DFT results

compound & symmetry & case & theory & remark & volume [Å^3/atom] & experimental value \\
\hline
monoclinic AsLa$_4$SnTe$_2$ & P2/m & - & PBEsol & - & 32 & - \\
Pt3CuNiAl3 & I4mm & +1% biaxial strain in the (100) plane & PBEsol & - & 14 & - \\
monoclinic N$_3$WY & P2$_1$/m & - & r²SCAN & - & 16 & - \\
orthorhombic AgAl$_4$NiRh$_2$ & Amm2 & pressurized to 10 GPa & r2SCAN+SOC & - & 13 & - \\
trigonal CNb$_6$ & P-31m & - & LDA & - & 16 & - \\
InPd6Te & P4/mmm & -1% uniaxial strain along [110] & optB88-vdW & - & 17 & - \\
tetragonal CaCuOTe & P4/nmm & - & PBEsol+D3(BJ) & - & 21 & - \\
rhombohedral CrN$_5$VW$_3$ & R3m & - & PET-OMat-S (machine-learned potential) & not the ground state & 10 & - \\
cubic OTiY$_3$ & Pm-3m & - & MS-PBEl & - & 23 & - \\
tetragonal AsPd$_5$Pt & P4/mmm & biaxial ε$_∥$ = -0.75%, (001) plane & PBEsol & - & 15 & - \\
CdO & Fm-3m & +2.25% uniaxial strain along [001] & r²SCAN & - & 13 & unstrained CdO (Fm-3m): volume 12.95 Å³/atom (diffraction) \\
orthorhombic AsIn$_6$P$_4$Sb & C222 & - & PBEsol & - & 27 & - \\
antipolar orthorhombic hafnium dioxide & - & - & PBEsol & - & 11 & volume 11.04 Å³/atom (diffraction) \\
rhombohedral C$_4$Zr$_5$ & R-3m & - & GAM & - & 14 & - \\
orthorhombic ordered W$_{0.75}$Mo$_{0.25}$O$_3$ & Pmm2 & biaxial ε$_∥$ = +1%, (010) plane & PBEsol & - & 14 & - \\
ZrMo2Si3C6 & P3m1 & - & PET-OMat-S (machine-learned potential) & - & 12 & - \\